Computed values

PbMg2SeTe2 (space group Imm2, No. 44)
functional: DFT (LDA)
average volume per atom: 34.5 A^3/atom

TiTa2IrCo8 (space group Cm, No. 8), +2% equibiaxial strain in (001)
functional: DFT (PBE)
average volume per atom: 12.6 A^3/atom

LaY2ScO6 (space group P3m1, No. 156)
functional: MACE-MPA-0 (machine-learned potential)
average volume per atom: 13.9 A^3/atom

Cu3Sn (space group P-6m2)
functional: PET-OMAD-S (machine-learned potential)
average volume per atom: 15.0 A^3/atom
observed: Cu3Sn (Cmcm): volume 14.28 Å³/atom (293 K, diffraction)

Ru3Ir (space group Pmm2, No. 25), -1.5% equibiaxial strain in (010)
functional: DFT (r2SCAN)
average volume per atom: 13.4 A^3/atom

antiperovskite Cr3GaN, uniaxial [111] strain of +1.5%
functional: DFT (LDA)
average volume per atom: 10.6 A^3/atom

RuPd2Ni3Si3 (space group Amm2, No. 38), -1.5% equibiaxial strain in (001)
functional: SevenNet-l3i5 (machine-learned potential)
average volume per atom: 12.5 A^3/atom

ordered Cd0.5Zn0.5Se0.75Te0.25 (space group Cm, No. 8), -3% equibiaxial strain in (001)
functional: DFT (PBEsol)
average volume per atom: 25.6 A^3/atom

KTaO3 (space group Pm-3m), -0.8% biaxial strain in the (001) plane
functional: DFT (PBEsol)
average volume per atom: 12.5 A^3/atom
observed: unstrained KTaO3 (Pm-3m): volume 12.69 Å³/atom (298 K, diffraction)

spinel MnGa2O4, uniaxial [110] strain of +1.5%
functional: DFT (PBEsol)
average volume per atom: 10.8 A^3/atom

HfZrCN (space group P4/mmm, No. 123), under 4.5 GPa pressure
functional: DFT (PBEsol)
average volume per atom: 11.8 A^3/atom

NaYZr2O6 (space group Amm2, No. 38), initial space group Cm
functional: MACE-MPA-0 (machine-learned potential)
average volume per atom: 14.6 A^3/atom

ScNiZn2 (space group Fm-3m, No. 225)
functional: PW91
average volume per atom: 14.8 A^3/atom

AlBP2 (space group Amm2, No. 38)
functional: PBE+D3(BJ)
average volume per atom: 18.7 A^3/atom

Ga6N5P (space group Cm, No. 8), +2% equibiaxial strain in (001)
functional: DFT (PBE)
average volume per atom: 13.4 A^3/atom

PbTi2SiO8 (space group P3m1), at 2 GPa
functional: DFT (PBEsol)
average volume per atom: 23.7 A^3/atom

LaBiAl2O6 (space group P-3m1, No. 164)
functional: SevenNet-0 (machine-learned potential)
average volume per atom: 13.4 A^3/atom

Ba2SnTiO6 (space group P4/mmm, No. 123), +1.6% equibiaxial strain in (001)
functional: rigid-ion Morse (force field)
average volume per atom: 13.7 A^3/atom

ordered Ge0.5Si1.5C3 (space group R3m, No. 160), under 2 GPa pressure
functional: rev-vdW-DF2
average volume per atom: 10.0 A^3/atom

Sr2TiSnO6 (space group I4/m, No. 87)
functional: DFT (LDA)
average volume per atom: 12.2 A^3/atom

ordered Mo0.5W0.5 (space group P4/mmm, No. 123)
functional: PET-OMat-S (machine-learned potential)
average volume per atom: 16.3 A^3/atom

TaW3S2Se6 (space group Pm, No. 6)
functional: DFT (LDA)
average volume per atom: 19.2 A^3/atom

ordered W0.25Mo0.75S2 (space group P-6m2, No. 187), +1% equibiaxial strain in (0001)
functional: GFN1-xTB (tight binding)
remark: doubtful: it relaxed to a cell whose proportions differ from the given one's by over 8%
average volume per atom: 17.9 A^3/atom

Cs2AuGaI6 (space group P4/mmm, No. 123)
functional: PET-OMat-S (machine-learned potential)
average volume per atom: 40.6 A^3/atom

NaSr2TaS6 (space group Fm-3m, No. 225)
functional: SevenNet-l3i5 (machine-learned potential)
average volume per atom: 25.0 A^3/atom

Ni4SiPd3 (space group Pm, No. 6)
functional: DFT (PBEsol)
average volume per atom: 12.1 A^3/atom

ordered BaZr0.5Ti0.5O3 (space group P4/mmm, No. 123), under 16 GPa pressure
functional: PET-OMat-S+D3(BJ) (machine-learned potential)
average volume per atom: 12.8 A^3/atom

TiTaC2 (space group R-3m)
functional: DFT (PBEsol)
average volume per atom: 10.5 A^3/atom

zinc blende CdO
functional: PBE+D3(BJ)
average volume per atom: 16.7 A^3/atom
observed: CdO (Fm-3m): volume 12.94 Å³/atom (diffraction)

ordered K0.5Li0.5Ta0.75Nb0.25O3 (space group R3, No. 146)
functional: DFT (PBEsol)
average volume per atom: 12.3 A^3/atom

Li2NbOsO6 (space group R3, No. 146)
functional: DFT (PBEsol)
remark: doubtful
average volume per atom: 10.3 A^3/atom

Tb3MnBi5 (space group P63/mcm, No. 193)
functional: DFT (PBE)
average volume per atom: 27.9 A^3/atom